We ran GAM on Ca3BiBrCl2 (space group P4/mmm, no. 123) and found that its hole effective mass (harmonic mean over directions) is 0.339 m₀, its polycrystalline shear modulus in the Voigt-Reuss-Hill approximation is 17.77 GPa, its modulus of elasticity (Hill average) is 43.93 GPa, its C11 is 59.39 GPa and its C12 is 10.63 GPa.

We ran r2SCAN+rVV10 on Sc3HfZr2Ni6 (space group C2/m, no. 12) ((001)-plane biaxial strain: +2%) and found that its DOS near EF (about ±0.4 eV) is 0.780 states/eV per atom, its strain energy per atom is 6.302 meV atom⁻¹ and its mean biaxial stress (tension positive) is 3.040 GPa.

When Al3P2As (space group P-4m2, no. 115) is calculated with PET-OMat-S+D3(BJ) (machine-learned potential), the volume is 21.1 Å^3/atom.

When Al5As3Sb2 (space group Imm2) (+3% biaxial strain in the (001) plane, other dimensions held) is calculated with TM, the calculated energy gap is 0.84 eV.

We ran GLLB-SC on γ′-GaSe (space group R-3m) (at 2 GPa) and found that its calculated Eg^dir is 1.527 eV. Experiment gives GaSe (P-6m2) at ambient pressure a smallest direct gap of 2.13 eV (10 K, quoted from Cingolani 1988).

We ran HSE on ZrTaMo2 (space group Fm-3m, no. 225) and found that its DOS near EF (about ±0.2 eV) is 0.917 states/eV per atom and its mean Fermi velocity ⟨vF⟩ is 6.635 10⁵ m/s.

When D03 Cu3Al (uniaxial [111] strain of -1.5%) is calculated with BLYP, the volume is 12.9 Å^3/atom.

We ran GGA-PBEsol on Cs2MgSnTe4 (space group I-42m, no. 121) and found that its calculated Eg^dir is 1.353 eV.